Relaxed structures from a DFT study of H on Te's site in ZnTe (F-43m); H relaxed off the site, like an interstitial beside a vacancy

They can include metastable forms, forms that only their symmetry keeps from distorting, and reference structures, such as a clean host or a free molecule. Many lattices were held, and may come from another functional.

A supercell with the defect (1 H, 31 Te and 32 Zn atoms, charge +1), relaxed in r2SCAN:
64
Lattice="0 12.228 0 -12.228 0 0 0 0 12.228" pbc="T T T"
Zn -3.12 3.035 0.03
Zn -9.164 9.142 0.025
Zn -9.079 2.727 0.333
H -9.629 1.531 1.529
Te -4.63 1.53 1.53
Te -1.571 4.623 1.498
Te -10.706 7.645 1.53
Te -4.632 7.644 1.53
Te -7.64 10.726 1.488
Te -7.641 4.565 1.572
Te -1.573 10.667 1.562
Zn -9.079 0.328 2.736
Zn -3.117 0.021 3.041
Zn -9.164 6.141 3.045
Zn -6.075 3.109 3.114
Zn -3.076 6.174 3.077
Zn -12.168 9.207 3.087
Zn -6.145 9.195 3.068
Zn -0.375 3.419 3.426
Te -10.613 10.885 4.405
Te -1.572 1.499 4.623
Te -7.641 1.576 4.565
Te -10.668 4.617 4.616
Te -4.551 4.627 4.625
Te -7.656 7.661 4.588
Te -1.496 7.679 4.585
Te -4.591 10.703 4.585
Zn -9.206 9.251 6.04
Zn -6.135 6.13 6.136
Zn -3.059 9.172 6.118
Zn -12.167 12.202 6.084
Zn -6.147 12.221 6.091
Zn -9.165 3.039 6.15
Zn -3.077 3.07 6.181
Zn -0.004 6.15 6.156
Te -10.705 1.53 7.645
Te -4.633 1.531 7.644
Te -10.659 7.646 7.645
Te -4.576 7.643 7.642
Te -7.654 10.7 7.628
Te -1.497 10.705 7.611
Te -7.656 4.59 7.66
Te -1.496 4.586 7.676
Zn -9.162 0.015 9.149
Zn -0.005 9.134 9.141
Zn -3.076 12.214 9.116
Zn -12.168 3.082 9.213
Zn -6.146 3.062 9.202
Zn -3.058 6.111 9.177
Zn -6.131 9.149 9.155
Zn -9.204 6.035 9.259
Te -7.639 1.488 10.724
Te -1.573 1.565 10.667
Te -4.59 4.586 10.702
Te -7.654 7.631 10.701
Te -1.497 7.612 10.703
Te -10.668 10.673 10.673
Te -4.55 10.662 10.66
Te -10.612 4.406 10.883
Zn -0.377 11.864 11.868
Zn -12.167 6.077 12.207
Zn -6.145 6.085 12.226
Zn -3.078 9.109 12.22
Zn -6.074 12.171 12.179

A supercell with the defect (1 H, 107 Te and 108 Zn atoms, charge +1), relaxed in r2SCAN:
216
Lattice="0 18.342 0 -18.342 0 0 0 0 18.342" pbc="T T T"
Zn -3.13 3.038 0.021
Zn -9.17 3.055 0.004
Zn -12.237 6.093 0.004
Zn -6.123 6.12 0
Zn -15.283 9.173 0.001
Zn -9.184 9.162 0.007
Zn -12.229 12.225 0
Zn -15.269 15.255 0.02
Zn -15.186 2.73 0.329
H -15.738 1.53 1.529
Te -10.695 1.529 1.53
Te -4.645 1.527 1.529
Te -7.649 4.596 1.529
Te -1.577 4.614 1.499
Te -16.816 7.646 1.531
Te -10.714 7.632 1.534
Te -4.602 7.661 1.525
Te -13.759 10.7 1.529
Te -7.659 10.702 1.529
Te -1.526 10.7 1.528
Te -4.602 13.739 1.534
Te -16.816 13.755 1.528
Te -10.716 13.77 1.523
Te -13.746 16.843 1.484
Te -7.65 16.803 1.53
Te -13.745 4.56 1.574
Te -1.578 16.785 1.561
Zn -15.185 0.332 2.73
Zn -3.131 0.017 3.041
Zn -15.269 6.145 3.04
Zn -9.17 0.003 3.056
Zn -12.162 3.095 3.094
Zn -6.149 3.073 3.078
Zn -9.157 6.139 3.063
Zn -3.104 6.15 3.072
Zn -12.229 9.175 3.059
Zn -6.116 9.2 3.065
Zn -0.002 9.177 3.061
Zn -15.284 12.226 3.057
Zn -9.188 12.239 3.053
Zn -3.037 12.243 3.059
Zn -18.279 15.318 3.076
Zn -12.239 15.308 3.056
Zn -6.124 15.279 3.061
Zn -0.371 3.419 3.422
Te -16.734 17.016 4.383
Te -7.65 1.526 4.598
Te -1.577 1.496 4.615
Te -13.746 1.576 4.56
Te -16.782 4.616 4.615
Te -10.657 4.613 4.615
Te -4.602 4.593 4.596
Te -13.754 7.646 4.593
Te -1.534 7.647 4.587
Te -7.635 7.664 4.594
Te -16.815 10.703 4.586
Te -10.711 10.711 4.586
Te -4.572 10.718 4.588
Te -13.77 13.781 4.568
Te -7.651 13.756 4.587
Te -1.5 13.788 4.573
Te -10.702 16.82 4.581
Te -4.593 16.809 4.592
Zn -15.303 15.396 6.004
Zn -12.239 0.003 6.093
Zn -15.269 3.041 6.147
Zn -9.156 3.061 6.142
Zn -12.219 6.123 6.123
Zn -6.122 6.133 6.135
Zn -0.012 6.147 6.147
Zn -15.286 9.178 6.115
Zn -9.179 9.185 6.118
Zn -3.055 9.185 6.123
Zn -18.333 12.247 6.115
Zn -12.245 12.246 6.109
Zn -6.114 12.233 6.116
Zn -9.178 15.285 6.116
Zn -3.046 15.286 6.114
Zn -18.277 18.323 6.082
Zn -6.125 18.338 6.124
Zn -3.102 3.069 6.153
Te -16.817 1.531 7.645
Te -10.716 1.534 7.632
Te -13.754 4.594 7.647
Te -1.533 4.588 7.647
Te -13.76 10.707 7.639
Te -7.642 10.706 7.644
Te -1.517 10.712 7.642
Te -16.79 13.816 7.582
Te -10.709 13.761 7.64
Te -4.579 13.763 7.637
Te -13.771 16.832 7.619
Te -7.652 16.813 7.646
Te -1.499 16.826 7.611
Te -4.602 1.523 7.662
Te -7.635 4.593 7.666
Te -16.81 7.654 7.654
Te -10.699 7.651 7.652
Te -4.577 7.652 7.652
Zn -15.292 12.255 9.145
Zn -15.284 0.002 9.174
Zn -9.188 0.006 9.164
Zn -12.229 3.059 9.177
Zn -6.115 3.064 9.201
Zn -0.002 3.061 9.178
Zn -15.287 6.114 9.18
Zn -9.179 6.116 9.188
Zn -3.054 6.123 9.186
Zn -12.235 9.175 9.177
Zn -6.117 9.175 9.176
Zn 0 9.181 9.183
Zn -9.176 12.231 9.17
Zn -3.057 12.23 9.17
Zn -18.33 15.283 9.151
Zn -12.245 15.293 9.156
Zn -6.114 15.284 9.168
Zn -3.035 18.34 9.155
Te -13.759 1.529 10.7
Te -7.659 1.528 10.701
Te -1.525 1.529 10.7
Te -16.815 4.586 10.704
Te -10.711 4.585 10.713
Te -4.571 4.587 10.719
Te -13.76 7.639 10.709
Te -7.642 7.644 10.706
Te -1.516 7.641 10.713
Te -16.796 10.698 10.698
Te -10.701 10.7 10.701
Te -4.581 10.7 10.7
Te -13.76 13.76 10.693
Te -7.641 13.756 10.696
Te -1.514 13.756 10.686
Te -16.814 16.814 10.696
Te -10.71 16.814 10.691
Te -4.568 16.811 10.682
Zn -12.229 0 12.225
Zn -15.283 3.057 12.227
Zn -9.185 3.052 12.24
Zn -3.036 3.059 12.246
Zn -18.332 6.114 12.25
Zn -12.244 6.107 12.248
Zn -6.114 6.115 12.234
Zn -9.176 9.169 12.232
Zn -3.057 9.169 12.23
Zn -18.337 12.215 12.215
Zn -12.234 12.224 12.226
Zn -6.116 12.224 12.226
Zn -15.285 15.286 12.222
Zn -9.176 15.283 12.217
Zn -3.05 15.275 12.213
Zn -6.112 18.333 12.199
Zn 0 18.339 12.223
Zn -15.291 9.144 12.256
Te -4.601 1.533 13.74
Te -16.808 13.745 13.745
Te -10.698 13.748 13.749
Te -4.574 13.748 13.747
Te -7.632 16.806 13.736
Te -16.815 1.527 13.755
Te -10.714 1.524 13.769
Te -13.771 4.569 13.782
Te -7.649 4.587 13.757
Te -1.5 4.574 13.79
Te -16.791 7.583 13.817
Te -10.707 7.639 13.762
Te -4.579 7.637 13.763
Te -13.76 10.692 13.762
Te -7.641 10.695 13.757
Te -1.514 10.686 13.756
Te -13.754 16.807 13.755
Te -1.532 16.813 13.752
Zn -15.267 0.018 15.257
Zn -18.28 3.073 15.317
Zn -12.237 3.055 15.307
Zn -6.122 3.06 15.281
Zn -9.176 6.114 15.287
Zn -3.047 6.114 15.288
Zn -18.332 9.151 15.284
Zn -12.242 9.154 15.295
Zn -6.114 9.167 15.286
Zn -15.285 12.221 15.287
Zn -9.177 12.214 15.285
Zn -3.05 12.214 15.275
Zn -12.219 15.276 15.277
Zn -6.117 15.264 15.265
Zn -0.01 15.253 15.252
Zn -9.155 18.336 15.259
Zn -3.102 18.329 15.25
Zn -15.307 6.002 15.399
Te -13.745 1.485 16.841
Te -7.65 1.53 16.803
Te -1.577 1.56 16.786
Te -10.701 4.58 16.82
Te -4.592 4.59 16.811
Te -13.77 7.619 16.832
Te -7.649 7.644 16.815
Te -1.499 7.611 16.826
Te -16.815 10.696 16.814
Te -10.71 10.69 16.816
Te -4.569 10.683 16.811
Te -7.632 13.736 16.806
Te -13.754 13.755 16.807
Te -1.531 13.753 16.811
Te -16.781 16.785 16.784
Te -10.657 16.787 16.786
Te -4.601 16.805 16.806
Te -16.739 4.384 17.016
Zn -0.372 17.977 17.979
Zn -18.279 6.082 18.327
Zn -3.038 9.156 18.339
Zn -6.113 12.199 18.335
Zn 0 12.222 18.339
Zn -3.102 15.247 18.328
Zn -9.156 15.259 18.336
Zn -12.161 18.307 18.306
Zn -6.151 18.323 18.323

A supercell with the defect (1 H, 31 Te and 32 Zn atoms, charge +1), relaxed in HSE06 with r2SCAN's correction to the forces for the k-mesh:
64
Lattice="0 12.2754 0 -12.2754 0 0 0 0 12.2754" pbc="T T T"
Zn -3.129 3.045 0.024
Zn -9.199 9.178 0.019
Zn -9.114 2.748 0.321
H -9.664 1.536 1.533
Te -4.647 1.536 1.533
Te -1.581 4.643 1.501
Te -10.745 7.674 1.533
Te -4.653 7.674 1.533
Te -7.668 10.765 1.49
Te -7.668 4.583 1.576
Te -1.581 10.704 1.565
Zn -9.114 0.318 2.751
Zn -3.129 0.021 3.048
Zn -6.095 3.121 3.125
Zn -9.199 6.163 3.053
Zn -3.09 6.202 3.083
Zn -12.214 9.24 3.095
Zn -6.169 9.231 3.078
Zn -0.385 3.436 3.439
Te -10.654 10.923 4.422
Te -1.581 1.504 4.64
Te -7.668 1.579 4.579
Te -10.714 4.637 4.634
Te -4.565 4.644 4.641
Te -7.685 7.688 4.604
Te -1.503 7.707 4.599
Te -4.608 10.745 4.599
Zn -3.071 9.207 6.137
Zn -9.239 9.284 6.06
Zn -12.214 12.249 6.104
Zn -6.169 12.266 6.114
Zn -9.199 3.05 6.166
Zn -3.09 3.079 6.205
Zn -6.153 6.154 6.157
Zn -0.005 6.176 6.179
Te -1.503 10.745 7.637
Te -10.745 1.536 7.671
Te -4.653 1.536 7.671
Te -7.685 4.607 7.685
Te -1.503 4.602 7.704
Te -10.699 7.674 7.671
Te -4.594 7.674 7.671
Te -7.685 10.74 7.656
Zn -3.09 12.262 9.142
Zn -9.199 0.015 9.181
Zn -12.214 3.092 9.243
Zn -6.169 3.075 9.234
Zn -3.071 6.134 9.21
Zn -6.153 9.187 9.191
Zn -0.005 9.165 9.168
Zn -9.239 6.057 9.287
Te -1.581 1.568 10.701
Te -4.608 4.602 10.742
Te -1.503 7.64 10.742
Te -7.685 7.659 10.737
Te -10.714 10.71 10.707
Te -4.565 10.703 10.7
Te -7.668 1.493 10.762
Te -10.654 4.425 10.92
Zn -0.385 11.905 11.908
Zn -6.095 12.22 12.223
Zn -12.214 6.101 12.252
Zn -6.169 6.111 12.269
Zn -3.09 9.139 12.265

A supercell with the defect (1 H, 31 Te and 32 Zn atoms, charge +1), relaxed in PBEsol with r2SCAN's correction to the forces for the k-mesh:
64
Lattice="0 12.1413 0 -12.1413 0 0 0 0 12.1413" pbc="T T T"
Zn -3.095 3.014 0.027
Zn -9.095 9.078 0.023
Zn -9.039 2.714 0.323
H -9.586 1.521 1.514
Te -4.597 1.518 1.519
Te -1.562 4.596 1.481
Te -10.627 7.592 1.52
Te -4.606 7.59 1.519
Te -7.586 10.654 1.477
Te -7.587 4.527 1.557
Te -1.567 10.58 1.562
Zn -9.034 0.325 2.712
Zn -3.098 0.015 3.021
Zn -9.096 6.092 3.021
Zn -6.106 9.132 3.047
Zn -6.026 3.087 3.092
Zn -3.051 6.133 3.05
Zn -12.076 9.141 3.071
Zn -0.381 3.392 3.407
Te -10.525 10.812 4.37
Te -7.589 1.563 4.527
Te -1.568 1.477 4.6
Te -10.59 4.588 4.588
Te -4.51 4.594 4.593
Te -7.602 7.604 4.556
Te -1.485 7.625 4.553
Te -4.561 10.625 4.556
Zn -9.14 9.183 5.998
Zn -12.077 12.112 6.041
Zn -6.106 12.135 6.048
Zn -9.097 3.019 6.105
Zn -3.051 3.045 6.143
Zn -6.084 6.087 6.087
Zn -0.004 6.106 6.111
Zn -3.037 9.106 6.077
Te -10.628 1.519 7.591
Te -4.606 1.521 7.59
Te -7.598 4.561 7.602
Te -1.482 4.554 7.625
Te -10.581 7.593 7.591
Te -4.543 7.589 7.59
Te -7.6 10.624 7.576
Te -1.484 10.629 7.557
Zn -3.052 12.131 9.047
Zn -9.096 0.017 9.088
Zn -6.105 3.043 9.138
Zn -12.077 3.06 9.147
Zn -3.036 6.067 9.113
Zn -6.083 9.091 9.093
Zn -0.004 9.073 9.079
Zn -9.138 5.993 9.188
Te -1.563 1.559 10.585
Te -4.557 4.555 10.626
Te -7.597 7.578 10.621
Te -1.483 7.556 10.627
Te -10.589 10.595 10.596
Te -4.51 10.586 10.586
Te -7.587 1.482 10.65
Te -10.53 4.375 10.806
Zn -0.379 11.778 11.791
Zn -12.076 6.035 12.122
Zn -6.105 6.041 12.139
Zn -3.051 9.037 12.136
Zn -6.026 12.088 12.089
